DFT results

Formula & Space group & System & Theory & Remark & Result & measured \\
\hline
MgLaNi$_2$Si$_2$ & P$\bar{3}$m1 & - & LDA & - & E$_{form}$ -0.7 eV atom⁻¹ & - \\
Li$_4$Zn$_4$AsP$_3$ & Cm & - & HSE06 & - & E$_{form}$ -0.6 eV atom⁻¹ & - \\
GeSb$_2$S$_4$ & R$\bar{3}$m & - & rVV10 & - & lowest zone-centre optic mode frequency (negative when imaginary) -45.04 cm^-1 & - \\
NaLiBe$_2$P$_2$ & P$\bar{3}$m1 & - & MACE-MPA-0 (machine-learned potential) & without LO-TO splitting & maximum zone-center phonon frequency (no LO-TO splitting) 614 cm^-1 & - \\
ZrTiMo$_2$Si$_4$ & Pm & - & LDA+SOC & - & computed energy band gap 0.0 eV & - \\
Sn$_2$CGe & P6$_3$mc & -3.6% (10$\bar{1}$0) biaxial strain, out-of-plane dimension fixed & r2SCAN & - & average DOS within approximately ±0.2 eV of the Fermi level 0.143 states/eV per atom; energy relative to the unstrained structure 37.43 meV atom⁻¹; average in-plane normal stress (+ tensile, − compressive) -8.244 GPa & - \\
CaCdRuZn3 & R3m & - & r2SCAN & doubtful: the cell and its end members may not have kept one structure & ΔE$_{mix}$ vs. R$\bar{3}$m Ca$_2$RuZn$_3$ and R$\bar{3}$m Cd$_2$RuZn$_3$ -75.19 meV atom⁻¹ & - \\
HfZrNiS4 & Cm & - & r2SCAN & - & atomic volume 19 Å³ per atom & - \\
In3Ga3Se2STe3 & P1 & - & r2SCAN & doubtful: it includes the strain energy of another functional's geometry & E$_{form}$ -0.5 eV atom⁻¹ & - \\
Y$_6$Al$_2$CrN$_3$ & C2/m & - & PET-OMat-S (machine-learned potential) & not the ground state; doubtful: the cell and its end members may not have kept one structure & ΔE$_{mix}$ vs. R$\bar{3}$m Y$_2$CrN and R$\bar{3}$m Y$_2$AlN -2.328 meV atom⁻¹ & - \\
InGaNAs & Pm & - & PBEsol & - & lowest zone-centre optic mode frequency (negative when imaginary) 38.24 cm^-1 & - \\
BeAgAuSiS4 & I-4 & - & r²SCAN+SOC & doubtful: the cell and its end members may not have kept one structure & ΔE$_{mix}$ vs. I$\bar{4}$ BeAg$_2$SiS$_4$ and I$\bar{4}$ BeAu$_2$SiS$_4$ -2.286 meV atom⁻¹ & - \\
Al$_4$PN$_2$Sb & Pm & - & PBEsol & without LO-TO splitting & maximum zone-center phonon frequency (no LO-TO splitting) 661 cm^-1 & - \\
Hf$_2$ZrVN$_4$ & Pmmm & - & HSE06 & - & net magnetic moment μ 0.3 Bohr magnetons per atom & - \\
1T-HfS2 & P-3m1 & - & r²SCAN+D3(BJ) & - & maximum zone-centre vibrational frequency of the computational cell 338.9 cm^-1 & - \\
orthorhombic zirconium molybdate & - & ε$_{biax}$ = +0.8% in the (001) plane & r2SCAN & - & atomic volume 18 Å³ per atom & unstrained ZrMo2O8 (Pmn21): volume 17.87 Å³/atom (diffraction) \\